hexagonal lanthana by PBE (remark: without LO-TO splitting) -> top zone-centre optical mode 427 cm⁻¹; vs experiment: highest zone-centre phonon 408 cm⁻¹ (single crystal, Raman spectroscopy)
Hf$_2$ZrNbO$_8$ (Pmm2, no. 25) by PET-OMat-S (machine-learned potential) (remark: without LO-TO splitting) -> top zone-centre optical mode 668 cm⁻¹
AuBiS$_4$ (P2/m, no. 10) by SevenNet-l3i5 (machine-learned potential) (remark: without LO-TO splitting) -> top zone-centre optical mode 480 cm⁻¹
PtS$_2$ (platinum(IV) sulfide), sheet by GFN1-xTB (tight binding) (remark: without LO-TO splitting) -> top zone-centre optical mode 325 cm⁻¹
Sn$_4$Si$_3$C (P3m1, no. 156) by SevenNet-l3i5 (machine-learned potential) (remark: without LO-TO splitting) -> top zone-centre optical mode 522 cm⁻¹
ReTe2, sheet by LDA (remark: without LO-TO splitting) -> top zone-centre optical mode 227 cm⁻¹
MoNbN$_2$ (P321, no. 150) by MACE-MPA-0 (machine-learned potential) (remark: without LO-TO splitting) -> top zone-centre optical mode 538 cm⁻¹
PbSi$_7$ (R3m, no. 160) by r²SCAN (remark: without LO-TO splitting) -> top zone-centre optical mode 491 cm⁻¹
MgCoO$_2$ (R$\bar{3}$m, no. 166) by PET-OMat-S (machine-learned potential) (remark: without LO-TO splitting) -> top zone-centre optical mode 542 cm⁻¹
NaCuS (P4/nmm, no. 129), (001) in-plane biaxial strain of +3%, no out-of-plane cell relaxation by LDA (remark: without LO-TO splitting) -> top zone-centre optical mode 265 cm⁻¹
ScInAl$_2$N$_4$ (I$\bar{4}$, no. 82), (001) in-plane biaxial strain of -1% by PBE (remark: without LO-TO splitting) -> top zone-centre optical mode 667 cm⁻¹
alpha-cristobalite-like carbon dioxide (P4$_1$2$_1$2, no. 92) by PBEsol (remark: without LO-TO splitting) -> top zone-centre optical mode 1242 cm⁻¹; vs experiment: CO2 (alpha-CO2 (cubic), Pa-3): highest zone-centre phonon 2344 cm⁻¹ (film, 65 K, infrared transmission spectroscopy)
Co$_2$OS (P$\bar{6}$m2, no. 187) by BLYP (remark: without LO-TO splitting) -> top zone-centre optical mode 372 cm⁻¹
Pb$_3$Se$_2$Te (P$\bar{3}$m1, no. 164), (0001) in-plane biaxial strain of -1.5% by MACE-MPA-0 (machine-learned potential) (remark: without LO-TO splitting) -> top zone-centre optical mode 170 cm⁻¹
RuCoPtSi$_6$ (Imm2, no. 44) by PET-OMat-S (machine-learned potential) (remark: doubtful: it relaxed to a cell whose proportions differ from the given one's by over 8%; without LO-TO splitting) -> top zone-centre optical mode 430 cm⁻¹
ordered In$_{0.5}$Sc$_{0.5}$N (P3m1, no. 156) by PET-OMAD-S (machine-learned potential) (remark: without LO-TO splitting) -> top zone-centre optical mode 574 cm⁻¹
CoCu (Pm$\bar{3}$m, no. 221) by SevenNet-0 (machine-learned potential) (remark: without LO-TO splitting) -> top zone-centre optical mode 239 cm⁻¹
BN (P-6m2) by optB88-vdW (remark: without LO-TO splitting) -> top zone-centre optical mode 1375 cm⁻¹; vs experiment: BN (hexagonal, AA' stacking, P63/mmc): highest zone-centre phonon 1366 cm⁻¹ (Raman spectroscopy)
KI (Fm-3m) by PBEsol (remark: without LO-TO splitting) -> top zone-centre optical mode 99 cm⁻¹; vs experiment: KI (Fm-3m): highest zone-centre phonon 101 cm⁻¹ (film, far-infrared transmission)
InN (indium(III) nitride) by PBEsol (remark: without LO-TO splitting) -> top zone-centre optical mode 562 cm⁻¹; vs experiment: InN (F-43m): highest zone-centre phonon 457 cm⁻¹ (film, Raman scattering)
zinc-blende Si$_{0.5}$Ge$_{0.5}$ by PET-OMat-S (machine-learned potential) (remark: without LO-TO splitting) -> top zone-centre optical mode 399 cm⁻¹; vs experiment: Si0.5Ge0.5 (diamond-type random alloy, Fd-3m): highest zone-centre phonon 490 cm⁻¹ (film, 300 K, Raman scattering)
Mg2SSe (P3m1) by PET-OMAD-S (machine-learned potential) (remark: without LO-TO splitting) -> top zone-centre optical mode 324 cm⁻¹
Sc$_2$BiAlO$_6$ (R3, no. 146) by PBE (remark: without LO-TO splitting) -> top zone-centre optical mode 630 cm⁻¹
MgTe (F-43m) by PET-OMAD-S (machine-learned potential) (remark: without LO-TO splitting) -> top zone-centre optical mode 236 cm⁻¹; vs experiment: MgTe (phase not stated): zone-centre TO phonon 235 cm⁻¹ (300 K, Raman spectroscopy)
NiO (Fm-3m), at 15 GPa by rigid-ion Morse (force field) (remark: without LO-TO splitting) -> top zone-centre optical mode 432 cm⁻¹; vs experiment: NiO (Fm-3m): highest zone-centre phonon 399 cm⁻¹ (at room temperature, by infrared reflectivity, on a single crystal)
Na$_4$TaO$_4$ (I4/m, no. 87) by SevenNet-0 (machine-learned potential) (remark: without LO-TO splitting) -> top zone-centre optical mode 704 cm⁻¹
ScCl$_3$ (scandium(III) chloride) (R$\bar{3}$, no. 148), (0001) in-plane biaxial strain of +3% by PET-OMat-S+D3(BJ) (machine-learned potential) (remark: without LO-TO splitting) -> top zone-centre optical mode 333 cm⁻¹
TiSiC$_2$ (P3m1, no. 156) by PBEsol (remark: without LO-TO splitting) -> top zone-centre optical mode 820 cm⁻¹
RuNiAl$_2$ (P4/mmm, no. 123), (001) in-plane biaxial strain of -2% by PET-OMat-S (machine-learned potential) (remark: without LO-TO splitting) -> top zone-centre optical mode 368 cm⁻¹
MnFe3Co2Ni2 (Fmmm) by PET-OMat-S (machine-learned potential) (remark: without LO-TO splitting) -> top zone-centre optical mode 297 cm⁻¹
Zn$_6$S$_2$Se$_3$Te (Cm, no. 8) by PET-OMat-S (machine-learned potential) (remark: without LO-TO splitting) -> top zone-centre optical mode 299 cm⁻¹
Heusler Ni2MnGe (Fm-3m) by PBE (remark: without LO-TO splitting) -> top zone-centre optical mode 236 cm⁻¹